DFT results

In experiments on Cu (Fm-3m), the C44 is 75 GPa (cubic, single crystal, 298 K) and the C66 is 75.2 GPa (single crystal). Calculations on Cu in Fm-3m with r2SCAN+D4 yield an elastic constant C33 of 212 GPa, an elastic constant C44 of 96.8 GPa and an elastic constant C66 of 96.8 GPa.
Calculations on MAX-phase V2GeC with revPBE yield an elastic constant C33 of 272 GPa, an elastic constant C44 of 132 GPa and an elastic constant C66 of 86.3 GPa.
Experimentally, ZnSe (F-43m) has a volume of 22.76 Å³/atom (diffraction). With PBE+D3, we obtain for zincblende ZnSe in F-43m, no. 216 a volume of 23 Å³ per atom.
When PbS (Fm-3m) is measured, the band gap is 0.41 eV (direct). Calculations on galena (PbS) in Fm-3m, no. 225 (on the r2SCAN+rVV10 structure) with B3LYP yield a theoretical band gap of 1.3 eV.
With PET-OMAD, harmonic, on a structure that the potential relaxed and DFT didn't, we obtain for pyrochlore Y2Ti2O7 in Fd-3m, no. 227 (remark: without LO-TO splitting) a top optical phonon of 759 cm⁻¹.
With revPBE+D3, we obtain for Ag2MoO4 in Fd-3m (remark: D3 may have made this false) an electronic permittivity of 5.17.
With optB88-vdW, we obtain for filled skutterudite LaFe4Sb12 a spin moment of Fe of 0.32 μB.
Calculations on galenobismutite (PbBi2S4) with OFR2 yield an elastic constant C33 of 85.4 GPa, an elastic constant C44 of 38.4 GPa and an elastic constant C66 of 24.6 GPa.
With HSEsol, we obtain for monoclinic In4(P2S6)3 in P21/c, no. 14 a lattice constant a of 7.015 Å, a lattice constant b of 10.481 Å, a lattice constant c of 18.146 Å and a cell angle β of 106.71 degrees.
Calculations on tetragonal MnPt in P4/mmm, no. 123 with rVV10 (remark: in its own antiferromagnetic order) yield a net moment of 0.0 μB per atom.
As measured, Mo3Si (Pm-3n) has a formation enthalpy of -116.4 kJ/mol (cubic). With r2SCAN0, we obtain for A15 Mo3Si in Pm-3n an energy of formation of -0.3 eV per atom.
Calculations on KZn4(BO3)3 in P2/c with revTPSS yield a theoretical band gap of 3.0 eV.
With LDA, we obtain for Ca2Mg5Si8O22(OH)2 in C2/m a lattice constant a of 9.706 Å, a lattice constant b of 17.825 Å, a lattice constant c of 5.232 Å and a cell angle β of 104.92 degrees.
In the lab, Ga2SnGeS6 (Fdd2) shows a = 7.229, b = 45.366, c = 11.607 Å (298 K, diffraction, on the paper's own axes). Calculations on orthorhombic Ga2SnGeS6 in Fdd2, no. 43 with r2SCAN yield a lattice constant a of 7.227 Å, a lattice constant b of 45.671 Å and a lattice constant c of 11.848 Å.
In experiments on FeCO3 (R-3c), the shear modulus is 51 GPa (siderite, isotropic polycrystal average), the Poisson's ratio is 0.32 (siderite), the C11 is 229 GPa (by Brillouin spectroscopy), the C12 is 112 GPa (by Brillouin spectroscopy) and the C13 is 75 GPa (by Brillouin spectroscopy). In experiments on FeCO3 (siderite, R-3c), the Young's modulus is 125 GPa (film, 298 K, average, polycrystalline corrosion scale grown on carbon steel, Vickers micro-indentation). Calculations on siderite (FeCO3) with PBE0 yield an isotropic shear modulus of 43.8 GPa, an isotropic Young's modulus of 117 GPa, an isotropic Poisson's ratio of 0.336, an elastic constant C11 of 217 GPa, an elastic constant C12 of 117 GPa and an elastic constant C13 of 75.7 GPa.
With B3LYP, we obtain for tetragonal CdMoTeO6 in P-421m, no. 113 an energy of formation of -1.6 eV per atom.
Calculations on lacunar spinel GaV4Se8 in F-43m, no. 216 with BEEF-vdW yield a spin moment of V of 1.23 μB.
With PBE0, we obtain for CrBr3 in R-3 a highest phonon at Γ with LO-TO splitting of 319 cm⁻¹.
Experiment gives SrHfO3 (Pnma) a formation enthalpy of -1784 kJ/mol (298 K, Kubaschewski's thermochemical tables). With revPBE+D3, we obtain for orthorhombic perovskite SrHfO3 in Pnma, no. 62 an energy of formation of -3.4 eV per atom.
In the lab, Sm2Mn3Sb4S12 (C2/m) shows a volume of 22.05 Å³/atom (293 K, diffraction). Calculations on monoclinic Sm2Mn3Sb4S12 in C2/m, no. 12 with vdW-DF-cx yield a volume of 21 Å³ per atom.
With revPBE+D3, we obtain for tetragonal CeB4 in P4/mbm, no. 127 a spin moment of Ce of 0.00 μB.
With HSE06, we obtain for cubic ZnSc2S4 in Fd-3m, no. 227 a volume of 21 Å³ per atom.
Calculations on Heusler Mn2VAl with optB88-vdW yield a volume of 12 Å³ per atom.
When Li2WO4 (R-3) is measured, a = 14.376, c = 9.616 Å (powder X-ray diffraction). Calculations on phenacite-type Li2WO4 with HSE06+D3 yield a lattice constant a of 14.174 Å and a lattice constant c of 9.470 Å.
In the lab, CuZn (Pm-3m) shows a bulk modulus of 116.2 GPa (from measured elastic constants). Calculations on β-brass (CuZn) in Pm-3m, no. 221 with vdW-DF-cx yield a bulk modulus of 132 GPa.
Calculations on tetragonal Ba2Cu3O4Cl2 in I4/mmm, no. 139 with vdW-DF3-opt2 yield a net moment of 0.1 μB per atom.
Experiment gives AgI (F-43m) a refractive index of 2.22 (sphalerite, at 589 nm). Experiment gives AgI (iodyrite, P63mc) a size of the birefringence of 0.01 (single crystal, at 589 nm). With r2SCAN, we obtain for cubic AgI in F-43m, no. 216 (remark: of the electrons alone, at long wavelengths) a refractive index of 2.15 and a birefringence of 0.000.
Calculations on tetragonal Na3MoO4Cl in P4/nmm, no. 129 with rev-vdW-DF2 yield a theoretical least direct gap of 4.30 eV.
With LAK, we obtain for orthorhombic ZrPd in Cmcm, no. 63 a lattice constant a of 3.379 Å, a lattice constant b of 10.598 Å and a lattice constant c of 4.453 Å.
Measurements on Cs2NaBiCl6 (Fm-3m) find a = 10.839 Å (cubic double perovskite, single crystal, 300 K, X-ray diffraction). Calculations on Cs2NaBiCl6 in Fm-3m with r2SCAN-L yield a lattice constant a of 10.826 Å.
With PBEsol, we obtain for spinel CuV2S4 (remark: in its own antiferromagnetic order) a net moment of 0.0 μB per atom.
As measured, MgFe2O4 (magnesioferrite, inverse spinel, Fd-3m) has a formation enthalpy of -1427 kJ/mol (298 K). With BEEF-vdW, we obtain for MgFe2O4 in Imma an energy of formation of -1.8 eV per atom.